Crystal	Space group	Case	Functional	Remark	Mean atomic volume [Å³ per atom]	experimental value
Ge2As2O	#36	-	SevenNet-l3i5 (machine-learned potential)	-	23.5	-
SrAlAuS3	#63	-	DFT (PBEsol)	-	21.4	-
ordered Hg0.5Zn0.5Se0.5S0.5	#9	+1.2% uniaxial strain along [010]	DFT (PBEsol)	-	23.7	-
Mg2RhAl3	#194	-	optB86b-vdW	-	16.8	-
LaTi2Al4	#139	-	optB88-vdW	-	19.4	-
Fr2BaCl4	#139	-	PET-MAD-S 1.6 (machine-learned potential)	-	45.5	-
K3TaSeTe3	R3m	-	DFT-LDA	-	33.7	-
MoFe3Si2	#123	+0.8% uniaxial strain along [001]	vdW-DF-C09	-	11.1	-
Cu2Al2SeS3	C2	+2% uniaxial strain along [010]	HSE06 hybrid DFT	-	19.5	-
ordered K0.5Rb0.5AgO2	#38	-	r2SCAN meta-GGA	-	20.0	-
HfS2 (hafnium disulphide)	#166	-0.5% uniaxial strain along [0001]	rev-vdW-DF2	-	22.6	-
Sr2PtO4	#65	-	r²SCAN+D3(BJ)	-	16.6	-
MnIr4	#87	-	HSE06 hybrid DFT	not the ground state	14.1	-
SrMgSb	#139	at 8 GPa	SOGGA	-	24.8	-
Ba2Al4Si3Sn	P-4m2	-	revTPSS	-	22.7	-
alpha-AuO2F6	-	at 2 GPa	HSE06+D3(BJ)	-	12.5	AuO2F6 (P-1) at ambient pressure: volume = 13.27 Å³/atom (diffraction)
TaNb2C3	#190	-	HSE06 hybrid DFT	-	12.0	-
Cs2PdBr4 (cesium tetrabromopalladate)	#139	-	r2SCAN meta-GGA	-	43.0	-
Hf2TiS5Se	#8	+3% uniaxial strain along [100]	rVV10	-	22.6	-
LaAu4Pd	#216	-	revTPSS	-	19.4	-
ScTiP2	#141	-	r²SCAN+SOC	-	17.0	-
BaSrCaSiCl2	Imm2	-	PET-OMat-S (machine-learned potential)	-	33.0	-
PbTiF6	Fm-3m	+1.5% uniaxial strain along [001]	r2SCAN meta-GGA	-	20.5	-
ZrIn2Ga	I4/mmm	-	PET-OMAD-S (machine-learned potential)	-	20.1	-
TiNbNi8Ga2	#2	-	HSE06 hybrid DFT	-	11.9	-
pyrite iron disulphide	#205	-	DFT (PBEsol)	-	12.6	volume = 13.24 Å³/atom (diffraction)
Cd4SnS5	#139	at 2 GPa	AM05	-	20.1	-
antifluorite dimagnesium silicide	-	-1.2% uniaxial strain along [001]	r2SCAN meta-GGA	-	21.0	unstrained Mg2Si (Fm-3m): volume = 21.22 Å³/atom (diffraction)
CaAg2Ge	#166	-	PET-OMAD-S (machine-learned potential)	-	20.6	-
KAgGa2S4	#121	-	mBEEF	-	24.5	-
Ti4NiZn	#123	-	HSE06 hybrid DFT	-	15.3	-
SrCa5P3At3	#8	at 3 GPa	r2SCAN meta-GGA	-	29.5	-